Simulation summary

r²SCAN predicts that orthorhombic CuCo₃Zr₈ in C222, #21 has a cell volume per atom of 18.4 A^3/atom.

GGA-PBEsol gives rhombohedral ZnGaInO₄ in R3m, #160 ((112̄0)-plane biaxial strain: -3%) a cell volume per atom of 11.4 A^3/atom.

r²SCAN gives cubic GaAu₂Mg in Fm3̄m, #225 a cell volume per atom of 17.0 A^3/atom. As measured, GaAu2Mg (P63/mmc) has a volume of 17.91 Å³/atom (297 K, diffraction).

GGA-PBEsol predicts that monoclinic Lu₂C₂N₄O in C2/c, #15 has a cell volume per atom of 11.0 A^3/atom.

BEEF-vdW gives orthorhombic PtRh₅ in Cmmm, #65 a cell volume per atom of 14.5 A^3/atom.

PET-MAD-S 1.6+D3(BJ) (machine-learned potential) predicts that orthorhombic POI₃ in Pmn2₁, #31 (uniaxially strained by +0.5% along [001]) has a cell volume per atom of 36.9 A^3/atom.

r²SCAN predicts that tetragonal RuTiBa₂O₆ in P4/mmm, #123 (33% unlike-species pairs, P4/mmm ordering) has a cell volume per atom of 12.7 A^3/atom.

MACE-MPA-0 (machine-learned potential) predicts that triclinic Ni₂PtPdSi₄ in P1, #1 (33% unlike-species pairs, P1 ordering) has a cell volume per atom of 13.5 A^3/atom.

GGA-PBEsol predicts that orthorhombic Mn₂U in Cmcm, #63 has a cell volume per atom of 13.7 A^3/atom. In experiments on Mn2U (Fd-3m), the volume is 15.23 Å³/atom (diffraction).

r2SCAN+rVV10 gives trigonal GaBN₂ in P3m1, #156 a cell volume per atom of 12.1 A^3/atom.

HSE predicts that CaF2 in Fm-3m (+0.5% uniaxial strain along [111]) has a cell volume per atom of 13.6 A^3/atom. In the lab, unstrained CaF2 (Fm-3m) shows a volume of 13.58 Å³/atom (diffraction).

MACE-MPA-0 (machine-learned potential) gives rhombohedral AlRuBi₂O₆ in R3̄m, #166 a cell volume per atom of 12.6 A^3/atom.

GGA-PBEsol predicts that YScMg6 in P4/mmm has a cell volume per atom of 23.6 A^3/atom.

HSE predicts that C15 HfNi2 in Fd-3m has a cell volume per atom of 13.6 A^3/atom. Measurements on it find a volume of 13.72 Å³/atom (diffraction).

HSE gives BaSrAgP in F-43m a cell volume per atom of 29.3 A^3/atom.

PET-MAD-S 1.6 (machine-learned potential) gives NaYAg2Cl6 in R3 (at 6 GPa) a cell volume per atom of 22.2 A^3/atom.

GGA-PBEsol gives rhombohedral CrLa₂MgO₆ in R3̄, #148 a cell volume per atom of 11.5 A^3/atom.

GGA-PBEsol gives orthorhombic PbCsBr₃ (uniaxially strained by -2% along [001]) a cell volume per atom of 36.3 A^3/atom. When unstrained PbCsBr3 (Pnma) is measured, the volume is 39.83 Å³/atom (diffraction).

vdW-DF gives orthorhombic NbCs₃O₄ in Imm2, #44 ((001)-plane biaxial strain: +1.5%) a cell volume per atom of 28.1 A^3/atom.

AM05 gives tetragonal PdWNb₆ in I4/mmm, #139 a cell volume per atom of 16.9 A^3/atom.

r²SCAN gives rhombohedral BiInNa₂I₆ in R3, #146 ((0001)-plane biaxial strain: -0.5%) a cell volume per atom of 41.7 A^3/atom.

GGA-PBEsol predicts that orthorhombic Ga₃BiN₄ in Pmm2, #25 has a cell volume per atom of 13.2 A^3/atom.

PET-OMat-S (machine-learned potential) predicts that rhombohedral Al₂CuAgAu₄ in R3̄m, #166 has a cell volume per atom of 16.3 A^3/atom.

r2SCAN+D3(BJ) gives Zr2PtS6 in P-31m (+2% biaxial strain in the (0001) plane) a cell volume per atom of 22.4 A^3/atom.